DFT results

trigonal Ca1 Cu2 Na1 P2 (P-3m1) by DFT (r2SCAN) → ω_log 21.1 meV, electron–phonon coupling constant times mean square phonon energy in r2SCAN 165 meV²
Sr2InTaO6 (P21/c) by DFT (r2SCAN) → formation enthalpy -3.0 eV per atom
TcIrSn4 (P4/mmm) by DFT (PBE) → total magnetic moment per atom 0.0 μB/atom
orthorhombic Ge1 I3 Na1 (Cmc2_1) by hybrid DFT (HSE06) → theoretical bandgap energy 2.5 eV
trigonal Al3 B4 Hf1 Mg4 (P3m1) by DFT (r2SCAN) → cell volume per atom 15 Å^3/atom
monoclinic Al1 S4 Si1 (C2/m) by time-dependent LDA → main peak position of the TDDFT energy-loss function 19.2 eV
LiB6 (Cmmm) by hybrid DFT (HSE06) → theoretical Eg (direct) 2.89 eV
CaMgGa (Pnma) by DFT (r2SCAN) → total magnetic moment per atom 0.0 μB/atom
LiI·H2O (Pmma) by rev-vdW-DF2 → formation enthalpy -1.1 eV per atom; vs experiment: LiH2IO (Pm-3m): formation enthalpy -590.5 kJ/mol (powder, 298.15 K, National Bureau of Standards evaluation of thermochemical measurements)
rhombohedral Cs1 Te2 Y1 (R-3m) by r²SCAN+rVV10 → electron effective mass in the lightest direction 0.44 m_e, largest principal value of the conduction-band effective mass tensor 1.40 m_e, electron DOS mass 1.35 m_e, vertical energy gap from the conduction band edge to the next band up 0.26 eV, minimum energy separation to the next conduction band for states near the CBM 0.09 eV, smallest principal effective mass of holes 0.43 m_e
orthorhombic Sb1 Sr1 Tl1 (Pnma) by r²SCAN+rVV10 → formation enthalpy -0.7 eV per atom
orthorhombic O5 Te1 Tl1 V1 (Pna2_1) by DFT (r2SCAN) (remark: without LO-TO splitting) → top zone-centre optical mode 936 cm^-1